{"formula": "orthorhombic ordered Sn0.125Si0.875", "sg": "Amm2, no. 38", "case": "+2.25% uniaxial deformation along [001]", "xc": "GFN1-xTB (tight binding)", "theoretical band gap Eg [eV]": 0.0}
{"formula": "cubic Mg2LuAg", "sg": "F-43m, no. 216", "xc": "MS0", "theoretical band gap Eg [eV]": 0.0}
{"formula": "trigonal BeCd2Se3", "sg": "P3m1, no. 156", "xc": "HSE06 hybrid DFT", "theoretical band gap Eg [eV]": 1.9}
{"formula": "Ca4Bi6O13", "sg": "Amm2", "case": "at 20 GPa", "xc": "DD-r2SCANH", "theoretical band gap Eg [eV]": 3.1, "measured": "Ca4Bi6O13 (Amm2) at ambient pressure: band gap = 2.82 eV (powder, diffuse reflectance)"}
{"formula": "orthorhombic HfMoB2", "sg": "Amm2, no. 38", "xc": "HSE06 hybrid DFT", "theoretical band gap Eg [eV]": 0.0}
{"formula": "orthorhombic Ga2Al4N3As3", "sg": "Pmm2, no. 25", "xc": "TASK", "theoretical band gap Eg [eV]": 0.3}
{"formula": "monoclinic Hf10PbSi", "sg": "C2/m, no. 12", "case": "constrained to the Ti10PbSi lattice", "xc": "HSE12s", "theoretical band gap Eg [eV]": 0.0}
{"formula": "orthorhombic CaMgPb", "sg": "Pnma, no. 62", "xc": "HSE06 hybrid DFT", "theoretical band gap Eg [eV]": 0.0}
{"formula": "orthorhombic VMo3", "sg": "Immm, no. 71", "xc": "r2SCAN meta-GGA", "theoretical band gap Eg [eV]": 0.0}
{"formula": "trigonal ordered WS1.25Se0.75", "sg": "P3m1, no. 156", "case": "external pressure of 1.5 GPa", "xc": "HSE06+D3(BJ)", "theoretical band gap Eg [eV]": 1.0}
{"formula": "tetragonal BaLaN", "sg": "P4/nmm, no. 129", "xc": "DFT-LDA", "theoretical band gap Eg [eV]": 0.0}
{"formula": "monoclinic ordered KTe0.5Se1.5", "sg": "Cc, no. 9", "case": "constrained to the K2TeS3 lattice", "xc": "HISS", "theoretical band gap Eg [eV]": 2.7}
{"formula": "La3P2Te", "sg": "Immm", "xc": "LDA (VWN)", "theoretical band gap Eg [eV]": 0.0}
{"formula": "cubic PbO", "sg": "P2_13, no. 198", "xc": "HSE06 hybrid DFT", "theoretical band gap Eg [eV]": 3.3, "measured": "PbO (tetragonal alpha-PbO, P4/nmm): band gap = 1.9 eV (optical measurement)"}
{"formula": "tetragonal ordered AgBr0.2I0.8", "sg": "I4/mmm, no. 139", "case": "under biaxial strain of +1% in the (110) plane", "xc": "r2SCAN meta-GGA", "theoretical band gap Eg [eV]": 1.2}
{"formula": "wurtzite AlN", "sg": "P63mc", "case": "-1.5% biaxial strain in the (11-20) plane", "xc": "r2SCAN meta-GGA", "theoretical band gap Eg [eV]": 5.0, "measured": "unstrained AlN (wurtzite, P63mc): band gap = 6.28 eV (300 K)"}
{"formula": "rhombohedral KB2SbO6", "sg": "R-3, no. 148", "xc": "DFT (PBEsol)", "theoretical band gap Eg [eV]": 3.5}
{"formula": "orthorhombic RuPtRhAl3", "sg": "Amm2, no. 38", "xc": "HISS+SOC", "theoretical band gap Eg [eV]": 0.0}
{"formula": "Ru2NiAl3", "sg": "P4/mmm", "xc": "HSE06 hybrid DFT", "theoretical band gap Eg [eV]": 0.0}
{"formula": "triclinic RbHSe", "sg": "P-1, no. 2", "xc": "r2SCAN meta-GGA", "theoretical band gap Eg [eV]": 3.2}
{"formula": "tetragonal Ga2GeTe", "sg": "I-42d, no. 122", "xc": "HSE06 hybrid DFT", "theoretical band gap Eg [eV]": 1.0}
{"formula": "HP-Bi2O3", "xc": "GW (G0W0 from r2SCAN)", "theoretical band gap Eg [eV]": 2.4, "measured": "Bi2O3 (phase not stated): band gap = 2.8 eV (n-type)"}
{"formula": "CaHg4S3Te2", "sg": "R3m", "xc": "HSE06 hybrid DFT", "theoretical band gap Eg [eV]": 0.0}
{"formula": "monoclinic Cu2InGaSeS3", "sg": "Cm, no. 8", "xc": "DFT-LDA", "theoretical band gap Eg [eV]": 0.2}
{"formula": "ZrGe", "sg": "Cmcm", "xc": "r2SCAN+SOC", "theoretical band gap Eg [eV]": 0.0, "measured": "ZrGe (Pnma): band gap = 0 eV (metallic, no gap)"}
{"formula": "monoclinic Mg2Hg2Se3S", "sg": "Pm, no. 6", "xc": "PBEsol+D3(BJ)", "theoretical band gap Eg [eV]": 0.5}
{"formula": "monoclinic SrSF", "sg": "C2/m, no. 12", "xc": "r2SCAN meta-GGA", "theoretical band gap Eg [eV]": 3.0}
{"formula": "rhombohedral HfSeH2", "sg": "R3m, no. 160", "case": "under biaxial strain of -0.75% in the (0001) plane", "xc": "mBJ", "theoretical band gap Eg [eV]": 1.5}
{"formula": "orthorhombic Ru2Ge", "sg": "Immm, no. 71", "xc": "PBEsol+DMFT", "theoretical band gap Eg [eV]": 0.0}
{"formula": "In3Al2N2P3", "sg": "R3m", "case": "+2.4% uniaxial strain along [1-100], other dimensions held", "xc": "vdW-DF-cx", "theoretical band gap Eg [eV]": 0.0}
{"formula": "cubic ScB3N4", "sg": "P-43m, no. 215", "xc": "GW (G0W0 from PBEsol)", "theoretical band gap Eg [eV]": 3.9}
{"formula": "tetragonal YAu2Mg2", "sg": "I4/mmm, no. 139", "xc": "HSE06 hybrid DFT", "theoretical band gap Eg [eV]": 0.0}